In the lab, unstrained Co0.75Mn0.25 (alloy, Fm-3m) shows an ordered moment of 0.6 μB (for Co, average moment). We ran r2SCAN meta-GGA on MnCo3 [P63/mmc] (+2% biaxial strain in the (0001) plane, other dimensions held) and found that its density of states within about 0.2 eV of the Fermi energy is 0.952 states/eV per atom, its DOS spin polarization near E_F is -69.83 % and its largest on-site spin moment is 3.558 μ_B.